First-principles data

| Compound | Space group | System | Method | Remark | Result | measured |
|---|---|---|---|---|---|---|
| D023 HfAl3 | I4/mmm | at 2.5 GPa | LAK | - | near-Fermi-level density of states (DOS, window half-width ≈ 0.2 eV) 0.265 states/eV per atom | - |
| TiGe$_{2}$TaO$_{6}$ | Fm$\bar{3}$m | - | PBEsol | - | mean atomic volume 12.0 Å³ per atom | - |
| cubic GeSe | - | - | SCAN | - | compression modulus 65 GPa | GeSe (Pnma): bulk modulus 37.9 GPa |
| RbCoAs$_{3}$O$_{9}$ | P1 | - | PBE+U | - | net spin moment 0.21 μB/atom | - |
| CrVO$_{4}$ | Cmmm | initial structure: P2/m | PBE | - | enthalpy of formation -2.15 eV per atom | - |
| CuAsCl$_{4}$ | C2/m | - | PBE+D3(BJ) | - | mean bond length between the As site and its 6 nearest neighbours 2.521 angstrom | - |
| W2S3Se | P3m1 | - | LDA | - | calculated smallest valence-to-conduction band gap at the same k-point 1.433 eV | - |
| LuYTa$_{2}$O$_{8}$ | C2 | fixed ScYTa$_{2}$O$_{8}$ cell | HSE03 | - | calculated smallest valence-to-conduction band gap at the same k-point 5.549 eV | - |
| Li$_{2}$PbWO$_{6}$ | P4/m | fixed Li$_{2}$GeWO$_{6}$ cell | HSE06 | - | calculated smallest valence-to-conduction band gap at the same k-point 2.432 eV | - |
| AlBN2 | P-4m2 | -3.6% biaxial strain in the (001) plane, other dimensions held | LDA | - | lowest optical phonon frequency at Γ (imaginary shown as negative) 425.3 cm⁻¹; ⟨ε$_{∞}$⟩ 4.739; directionally averaged long-wavelength refractive index 2.177; double refraction (n$_{e}$ − n$_{o}$) 0.035 | - |
| GeSiAs$_{2}$O | Cc | ε$_{biax}$ = -2.4% in the (100) plane | PBEsol | - | a-axis lattice constant 10.60 angstrom; unit-cell parameter b 6.190 angstrom; lattice parameter c 5.950 angstrom; crystal density 4.536 g/cc; mean NN distance 1.988 angstrom; minimum first-shell coordination distance d$_{min}$ of As 2.374 angstrom | - |
| HfWO$_{5}$ | Pmm2 | ε$_{biax}$ = +2% in the (001) plane | r²SCAN | - | a-axis lattice constant 3.924 angstrom; unit-cell parameter b 13.47 angstrom; lattice parameter c 3.859 angstrom; crystal density 7.201 g/cc; mean NN distance 1.902 angstrom; minimum first-shell coordination distance d$_{min}$ of O 1.780 angstrom | - |
| CuInC$_{2}$O$_{6}$ | R$\bar{3}$ | ε$_{biax}$ = +2.25% in the (0001) plane, all other strains zero | PBE | - | strain-induced change in total energy 6.430 meV atom⁻¹; average in-plane normal stress (+ tensile, − compressive) 4.597 GPa | - |
| rhombohedral Ni$_{3}$S$_{2}$ | - | ε$_{biax}$ = +3% in the (0001) plane | PBE | - | near-Fermi-level density of states (DOS, window half-width ≈ 0.2 eV) 0.449 states/eV per atom; strain-induced change in total energy 18.79 meV atom⁻¹; average in-plane normal stress (+ tensile, − compressive) 6.941 GPa | - |
| Ti$_{3}$Ta$_{3}$Ru$_{4}$Cu$_{2}$ | P$\bar{3}$m1 | ε$_{biax}$ = +2.4% in the (0001) plane | r²SCAN | doubtful: the average over energy may be far from the value at the Fermi level itself, and can even change the other way | near-Fermi-level density of states (DOS, window half-width ≈ 0.4 eV) 0.546 states/eV per atom | - |
| Cd$_{3}$SeTe$_{2}$ | Imm2 | - | PBE+D3(BJ) | - | electron effective mass m* 0.06 m_e | - |
| EuNb$_{2}$O$_{6}$ | P4/mmm | - | SevenNet-0 (machine-learned potential) | - | enthalpy of formation -2.78 eV per atom | - |
| Ca$_{2}$FeO$_{3}$Cl | - | two-dimensional structure, ε$_{biax}$ = +2% in plane | PW91 | - | calculated energy band gap 0.00 eV | - |
| Co$_{2}$ZrSi$_{6}$ | Immm | - | PW91 | - | mean atomic volume 14.6 Å³ per atom | - |
| HgS | P3$_{1}$21 | pressure: 4 GPa | LDA | - | near-Fermi-level density of states (DOS, window half-width ≈ 0.2 eV) 0.394 states/eV per atom | - |
| TaP | I4$_{1}$md | -0.8% axial strain in the [100] direction | r²SCAN | - | lattice parameter c 11.44 angstrom; crystal density 11.20 g/cc; mean NN distance 2.524 angstrom; minimum first-shell coordination distance d$_{min}$ of Ta 2.521 angstrom; maximum first-shell Ta–neighbour separation r$_{max}$ 2.531 angstrom; avg. transverse strain ε$_{T}$ 0.250 % | unstrained TaP (NbAs type, I41md): density 10.9 g/cm³; unstrained TaP (non-centrosymmetric tetragonal, I41md): c = 11.33 Å (single crystal, 300 K, single-crystal X-ray diffraction) |
| Fe$_{5}$CuSe$_{6}$ | R$\bar{3}$ | ε$_{biax}$ = +1.5% in the (0001) plane | PBEsol | - | near-Fermi-level density of states (DOS, window half-width ≈ 0.4 eV) 0.994 states/eV per atom; DOS spin polarization near E$_{F}$ -39.80 %; largest atomic spin magnetic moment 2.580 μB | - |
| CaHCl | - | two-dimensional structure | PBEsol | - | electron effective mass m* 0.59 m_e | - |
| Pt$_{2}$Pd$_{3}$RuSi$_{3}$ | Pm | -0.75% axial strain in the [100] direction | PET-OMat-S (machine-learned potential) | - | strain-induced change in total energy 0.380 meV atom⁻¹; σ (uniaxial, tension positive) -1.084 GPa | - |